First-principles data

compound & space group & system & method & result & observed \\
\hline
Ti$_2$NbW$_3$Al$_{10}$ & P4mm, tetragonal & (110) in-plane biaxial strain of +3%, no out-of-plane cell relaxation & GGA-PBE & computed E$_g$ 0.00 eV & - \\
ScAg2Al & Fm-3m & - & GGA-PBE & electronic density of states near the Fermi level (within about 0.2 eV) 0.407 states/eV per atom; ⟨v$_F$⟩ 5.992 10⁵ m/s; directionally averaged bare plasma frequency 4.738 eV; product of resistivity and electron mean free path, averaged over directions 13.85 10⁻¹⁶ Ω m² & - \\
ordered NbAs$_{0.5}$P$_{0.5}$ & Imm2, orthorhombic & - & PET-OMAD-S (machine-learned potential) & shear modulus (VRH average) 85.04 GPa; isotropic Young's modulus in the Voigt–Reuss–Hill (VRH) scheme 218.0 GPa & - \\
soda niter (NaNO$_3$) & - & - & GGA-PBE & V/N 13.1 Å³ per atom & volume = 12.69 Å³/atom (diffraction) \\
RuO2 & - & sheet & GGA-PBEsol & heat of formation -0.79 eV/atom & - \\
VW$_2$Si$_6$ & C2/m, monoclinic & - & r²SCAN & computed E$_g$ 0.00 eV & - \\
GaAlN2 & P3m1 & -1% biaxial strain in the (0001) plane & GGA-PBEsol & total energy per atom referenced to zero strain 3.297 meV atom⁻¹; average in-plane stress (σ$_{xx}$ + σ$_{yy}$)/2 (tensile > 0) -4.611 GPa & - \\
InAlPSb & Pmm2, orthorhombic & - & GGA-PBE & length of lattice vector a 4.243 Å; unit-cell edge length b 4.313 Å; cell length c 6.079 Å; theoretical density 4.396 g/cm^3; mean NN distance 2.547 Å & - \\
CaTiGa4 & P6/mmm & - & r²SCAN & electronic density of states near the Fermi level (within about 0.2 eV) 0.601 states/eV per atom & - \\
SnCSi$_2$O$_8$ & P3m1, trigonal & - & GGA-PBEsol & heat of formation -1.88 eV/atom & - \\
Mo2SSe2Te & P3m1 & +0.5% biaxial strain in the (0001) plane & MACE-MPA-0+D3(BJ) (machine-learned potential) & total energy per atom referenced to zero strain 0.581 meV atom⁻¹; average in-plane stress (σ$_{xx}$ + σ$_{yy}$)/2 (tensile > 0) 0.884 GPa & - \\
NaTiNBr & R3m, rhombohedral & +1% (11$\bar{2}$0) biaxial strain & CHGNet 0.3.0 (machine-learned potential) & total energy per atom referenced to zero strain 0.678 meV atom⁻¹; average in-plane stress (σ$_{xx}$ + σ$_{yy}$)/2 (tensile > 0) 0.910 GPa & - \\
hexagonal-diamond Ge & - & -2.4% (10$\bar{1}$0) biaxial strain & MACE-MPA-0+D3(BJ) (machine-learned potential) & total energy per atom referenced to zero strain 14.59 meV atom⁻¹; average in-plane stress (σ$_{xx}$ + σ$_{yy}$)/2 (tensile > 0) -4.311 GPa & - \\
GaAlNAs & P3m1, trigonal & - & GGA-PBEsol & V/N 16.5 Å³ per atom & - \\
NbMoN$_2$ & P3m1, trigonal & - & GGA-PBE & V/N 12.8 Å³ per atom & - \\
rhombohedral AsBrMg₂ & R3m & pressurized to 8 GPa & vdW-DF-cx & min. optical phonon freq. at Γ (imag. as negative) 65.99 cm⁻¹ & - \\
Al2NP & Cm & on the lattice of Ga2NP & HSE & computed E$_g$ (direct) 1.225 eV & - \\
ZnCdPbO$_3$ & P4mm, tetragonal & 3 GPa & rev-vdW-DF2 & electronic density of states near the Fermi level (within about 0.4 eV) 0.080 states/eV per atom & - \\
1T-PtSe2 & P-3m1 & +2% biaxial strain in the (0001) plane, other dimensions held & PBE+D3(BJ) & computed E$_g$ 0.00 eV & PtSe2 (1T, P-3m1): band gap = 0.62 eV (film, bilayer, scanning tunneling spectroscopy) \\
6H-SiC & P6$_3$mc, hexagonal & P63mc starting geometry (form 2) & GW (G0W0 from PBE) & computed E$_g$ (direct) 4.061 eV & SiC (3C, F-43m): smallest direct gap = 6.0 eV (298 K) \\
LuTaO$_4$ & P$\bar{4}$m2, tetragonal & - & AM05 & hole eff. mass (directional harmonic avg.) 1.341 m_0 & - \\
HgCd2Te3 & P3m1 & - & GGA-PBEsol & heat of formation -0.28 eV/atom & - \\
CuCl$_2$ & P4/mmm, tetragonal & - & GFN1-xTB (tight binding) & V/N 23.5 Å³ per atom & CuCl2 (C2/m): volume = 21.92 Å³/atom (diffraction) \\
Pb$_2$SnTiO$_6$ & P4/mmm, tetragonal & - & GGA-PBEsol & computed E$_g$ 1.82 eV & - \\